BeHfO3 (R-3c) was studied in r2SCAN, where its bulk modulus equals 222 GPa.
Within r2SCAN, Co2H (P-3m1) is found to have a bulk modulus of 221 GPa.
Within r2SCAN, TlSrHfTaO6 (P4/nmm) is found to have a bulk modulus of 185 GPa.
Within r2SCAN, PbPoO<sub>3</sub> (Cc, No. 9) is found to have a bulk modulus of 46 GPa.
CuAsSe (Pnma, No. 62) was studied in r2SCAN, where its bulk modulus equals 68 GPa.
magnesium molybdenum oxide (MgMo<sub>5</sub>O<sub>8</sub>) (P2<sub>1</sub>/c, No. 14) was studied in r2SCAN, where its bulk modulus equals 168 GPa.
Within r2SCAN, bismuth molybdenum oxide (Bi<sub>6</sub>MoO<sub>12</sub>) (R-3, No. 148) is found to have a bulk modulus of 69 GPa.
Mg<sub>2</sub>Cd<sub>2</sub>SeS<sub>3</sub> (R3m, No. 160) was studied in r2SCAN, where its bulk modulus equals 57 GPa.
Ta2Co2InSb (P-4m2) was studied in r²SCAN+rVV10, where its bulk modulus equals 182 GPa.
ilmenite TiSnO<sub>3</sub> was studied in r²SCAN+rVV10, where its bulk modulus equals 44 GPa. Experimentally, it has a bulk modulus of 23 GPa (synchrotron powder diffraction in a diamond anvil cell to 19 GPa).
D8m pentatungsten trisilicide was studied in r2SCAN, where its bulk modulus equals 272 GPa.
YMnGa intermetallic (P-62m, No. 189) was studied in r2SCAN, where its bulk modulus equals 74 GPa.